{"compound": "CdInSbSe", "space_group": "R3m", "method": "SevenNet-l3i5 (machine-learned potential)", "formation energy [eV/atom]": -0.38}
{"compound": "Cs2AuI3Br2", "space_group": "P-1", "method": "HSE06", "formation energy [eV/atom]": -1.05}
{"compound": "Hg5ZnSTe5", "space_group": "P3m1", "method": "r2SCAN", "formation energy [eV/atom]": -0.23}
{"compound": "Pd2AgSn", "space_group": "P4/mmm", "method": "WC", "formation energy [eV/atom]": -0.35}
{"compound": "SnPd2Te3Se3", "space_group": "P3m1", "method": "r2SCAN-L", "remark": "doubtful: it includes the strain energy of another functional's geometry", "formation energy [eV/atom]": -0.25}
{"compound": "GaAl3N2P2", "space_group": "P3m1", "method": "vdW-DF-cx", "remark": "doubtful: it includes the strain energy of another functional's geometry", "formation energy [eV/atom]": -0.61}
{"compound": "Rh6PdCu", "space_group": "C2", "method": "OFR2", "remark": "doubtful: it includes the strain energy of another functional's geometry", "formation energy [eV/atom]": 0.06}
{"compound": "TeSe3O8", "space_group": "C2", "method": "SCAN+rVV10", "remark": "doubtful: it includes the strain energy of another functional's geometry", "formation energy [eV/atom]": -0.90}
{"compound": "AgSc4AlSe8", "space_group": "P-42m", "method": "MS2", "formation energy [eV/atom]": -1.22}
{"compound": "HfZn3AlGa2", "space_group": "C2/c", "method": "r2SCAN+SOC", "remark": "doubtful: it includes the strain energy of another functional's geometry", "formation energy [eV/atom]": -0.18}
{"compound": "Cu2STe", "space_group": "I-42d", "method": "r2SCAN", "formation energy [eV/atom]": -0.18}
{"compound": "Sr3NiO", "space_group": "Pm-3m", "method": "PBEsol", "formation energy [eV/atom]": -0.92}
{"compound": "HfWSe4", "space_group": "P2/m", "method": "LAK", "remark": "doubtful: it includes the strain energy of another functional's geometry", "formation energy [eV/atom]": -0.74}
{"compound": "HfTi2Se6", "space_group": "P-31m", "system": "P-31m order with 33% unlike pairs", "method": "r2SCAN+D3(BJ)", "formation energy [eV/atom]": -1.38}
{"compound": "PtAg5", "space_group": "P-62m", "method": "rev-vdW-DF2", "remark": "doubtful: it includes the strain energy of another functional's geometry", "formation energy [eV/atom]": 0.02}
{"compound": "SrBi2S4", "space_group": "R-3m", "method": "r2SCAN+D4", "remark": "doubtful: it includes the strain energy of another functional's geometry", "formation energy [eV/atom]": -1.02}
{"compound": "RhCu2Al4", "space_group": "C2/m", "method": "PET-OMat-S (machine-learned potential)", "formation energy [eV/atom]": -0.30}
{"compound": "Sn2GeSi", "space_group": "R-3m", "method": "SCAN+rVV10", "remark": "doubtful: it includes the strain energy of another functional's geometry", "formation energy [eV/atom]": 0.16}
{"compound": "Ta2Mo5", "space_group": "I4/mmm", "method": "HSE06", "formation energy [eV/atom]": -0.17}
{"compound": "TiNi", "space_group": "R-3m", "method": "r2SCAN+rVV10", "formation energy [eV/atom]": -0.07, "expt.": "TiNi (CsCl type, Pm-3m): formation enthalpy -15.9 kcal/mol (298 K)"}
{"compound": "La2TeS", "space_group": "R-3m", "method": "PBEsol", "formation energy [eV/atom]": -1.93}
{"compound": "Ta4Pd3Au", "space_group": "Pm", "method": "MS-PBEl", "remark": "doubtful: it includes the strain energy of another functional's geometry", "formation energy [eV/atom]": -0.19}
{"compound": "Mo2TaSnS8", "space_group": "Amm2", "method": "rVV10", "formation energy [eV/atom]": -0.67}
{"compound": "Pt5Al3", "space_group": "Pbam", "method": "r2SCAN", "formation energy [eV/atom]": -0.96, "expt.": "formation enthalpy -704 kJ/mol, or -0.9121 eV/atom (quoted from the de Boer and Pretorius compilations)"}
{"compound": "Cu2AlGaSSe3", "space_group": "P1", "method": "MS2", "remark": "doubtful: it includes the strain energy of another functional's geometry", "formation energy [eV/atom]": -0.58}
{"compound": "ZrVPt2Se8", "space_group": "P2/m", "method": "SevenNet-l3i5 (machine-learned potential)", "remark": "doubtful: it includes the strain energy of another functional's geometry", "formation energy [eV/atom]": -0.62}
{"compound": "MgLi2SiS4", "space_group": "Aem2", "method": "PBEsol", "formation energy [eV/atom]": -1.02}
{"compound": "WMo2Se4Te2", "space_group": "P-6m2", "method": "HSE06+D3(BJ)", "remark": "doubtful: it includes the strain energy of another functional's geometry", "formation energy [eV/atom]": -0.48}
{"compound": "Fe3Co2Pd", "space_group": "P-3m1", "method": "PBEsol", "formation energy [eV/atom]": 0.07}
{"compound": "Hf2NbS3Te3", "space_group": "P3m1", "method": "HSE06+D3(BJ)", "remark": "doubtful: it includes the strain energy of another functional's geometry", "formation energy [eV/atom]": -1.16}
{"compound": "Ba2Pt3CuSn4", "space_group": "P-4m2", "method": "LDA", "formation energy [eV/atom]": -0.69}
{"compound": "La2NiAuGe4", "space_group": "Amm2", "method": "mBEEF", "remark": "doubtful: it includes the strain energy of another functional's geometry", "formation energy [eV/atom]": -0.81}